{"formula": "monoclinic Cr4 Si3", "sg": "C2/m", "xc": "r²SCAN", "heat of formation [eV per atom]": -0.19}
{"formula": "tetragonal As3 Cu1", "sg": "I4̄2d", "xc": "r2SCAN+rVV10", "heat of formation [eV per atom]": 0.05}
{"formula": "orthorhombic Ge1 Hf2 O6", "sg": "P2₁2₁2₁", "xc": "r2SCAN+U", "heat of formation [eV per atom]": -3.18}
{"formula": "monoclinic Bi1 La1 O4", "sg": "C2/c", "xc": "r²SCAN", "heat of formation [eV per atom]": -2.16}
{"formula": "RhZn3As3", "sg": "Cmc21", "case": "no spin", "xc": "r2SCAN+rVV10", "heat of formation [eV per atom]": -0.05}
{"formula": "orthorhombic BeO (beryllium oxide)", "sg": "Pbca", "xc": "r²SCAN", "heat of formation [eV per atom]": -2.96, "measured": "BeO (P63mc): formation enthalpy -609.4 kJ/mol (298 K, Kubaschewski thermochemical tables)"}
{"formula": "CaGa5Si3", "sg": "C2/m", "xc": "r²SCAN", "heat of formation [eV per atom]": -0.09}
{"formula": "monoclinic C2 Hf3 Pt1", "sg": "C2/m", "xc": "r²SCAN", "heat of formation [eV per atom]": -1.05}